First-principles data

When MnGeS4 (C2/m, No. 12) is calculated with rVV10, the net magnetization is 0.46 μB/atom. When Sr2CuCrO3S (Pmmn) (spins 90° spiral) is calculated with PBEsol+U, the net magnetization is 0.00 μB/atom. When Ru2RhNi2Co5 (R-3m, No. 166) is calculated with DFT-r2SCAN, the net magnetization is 1.63 μB/atom. We ran HISS on LaSm3N4 (Pm-3m, No. 221) (-2.4% [110] uniaxial strain) and found that its net magnetization is 1.88 μB/atom. We ran HSEsol on Rb3RuH6 (Fm-3m, No. 225) (under an applied pressure of 3 GPa) and found that its net magnetization is 0.10 μB/atom. When MnAl2Ge (Cmcm, No. 63) (AFM stacking of FM (100) layers) is calculated with DFT-PBEsol, the net magnetization is 0.00 μB/atom. When MnS (P42/mnm, No. 136) is calculated with DFT (LDA), the net magnetization is 0.00 μB/atom. When RuCoPtPd (Pmmm, No. 47) is calculated with DFT (LDA), the net magnetization is 0.50 μB/atom. We ran r2SCAN+SOC on Li3UO4 (I4/mmm, No. 139) and found that its net magnetization is 0.12 μB/atom. We ran PBEsol+SOC on UCuP2 (I4/mmm, No. 139) ((001) in-plane biaxial strain of +4.5%) (remark: doubtful) and found that its net magnetization is 0.17 μB/atom. In the lab, UCuP2 (I4/mmm) shows a net moment of 0.245 μB/atom (by magnetic measurements, on a single crystal). When Co3Al4 (I4/mmm, No. 139) is calculated with DFT-HSE06, the net magnetization is 0.55 μB/atom. We ran DFT-PBEsol on RePd5Ge (P4/mmm, No. 123) (fixed RePd5Si cell) and found that its net magnetization is 0.15 μB/atom. We ran DFT (LDA) on Mn2NiIn3 (P4/mmm, No. 123) and found that its net magnetization is 1.04 μB/atom. When Ba4HfSn2RuO12 (R-3m, No. 166) is calculated with HSEsol, the net magnetization is 0.10 μB/atom. When FeRhPt (I4mm, No. 107) (shear strain of +1.2% between the [001] and [100] directions) is calculated with DFT-r2SCAN (remark: not the ground state), the net magnetization is 1.50 μB/atom. When HfV2SSe5 (P3m1, No. 156) is calculated with TASK, the net magnetization is 0.23 μB/atom. When Y2MnCuSi4 (Amm2, No. 38) is calculated with DFT-PBEsol, the net magnetization is 0.20 μB/atom. We ran DFT-r2SCAN on ZrVFe3Co (R3m, No. 160) (remark: doubtful) and found that its net magnetization is 0.00 μB/atom. When UPt4B (P6/mmm) is calculated with TM, the net magnetization is 0.36 μB/atom. When C12H16Cl2CuN4O8 (P-1, No. 2) is calculated with r2SCAN+D3(BJ), the net magnetization is 0.02 μB/atom. We ran M11 on Mn2As2O7 (C2/m) (spins ferromagnetic) and found that its net magnetization is 0.91 μB/atom. When FeIr2Ga (Fm-3m) (at 6 GPa) is calculated with LAK, the net magnetization is 1.22 μB/atom. When VPtGa (Cmcm, No. 63) (-4.5% [010] uniaxial strain) is calculated with DFT-r2SCAN, the net magnetization is 0.00 μB/atom. When SnReMoS6 (P3m1) is calculated with r2SCAN+rVV10, the net magnetization is 0.09 μB/atom. When CdCrSi4O10 (P4/ncc, No. 130) (fixed MgCrSi4O10 cell) is calculated with DFT-PBEsol, the net magnetization is 0.25 μB/atom. When C10H14FeN4O12 (P-1, No. 2) (under an applied pressure of 4 GPa) is calculated with TASK, the net magnetization is 0.10 μB/atom. When ReFe2Si3 (Cmmm, No. 65) (fixed MnFe2Si3 cell) is calculated with HSE12s, the net magnetization is 0.88 μB/atom. We ran DFT-r2SCAN on Cr2NiAu (P4/mmm) (-1.2% uniaxial strain along [110]) and found that its net magnetization is 0.00 μB/atom. When La2YMn4Sn4 (Immm, No. 71) (under an applied pressure of 2 GPa) is calculated with DFT-r2SCAN (remark: not the ground state), the net magnetization is 1.49 μB/atom. When Cr2HfTaC2N2 (C2/m) is calculated with DFT-HSE06, the net magnetization is 0.63 μB/atom. When MnNiSi (P63/mmc, No. 194) (under an applied pressure of 3 GPa) is calculated with DFT-r2SCAN, the net magnetization is 1.15 μB/atom. Experiment gives MnNiSi (Pnma) at ambient pressure a saturation moment per atom of 0.773 μB (300 K, at 20 kOe). When VSe2 (R3m, No. 160) (fixed TaSe2 cell) is calculated with rev-vdW-DF2, the net magnetization is 0.28 μB/atom.